How well do first-principles methods describe Na5Hf2F13 (C2/m)?

### Volume
| source | value | notes |
|---|---|---|
| PBE | 13.95 Å³/atom | calculated |
| r²SCAN | 13.11 Å³/atom | calculated |
| expt. | 13.40 Å³/atom | 293 K, diffraction |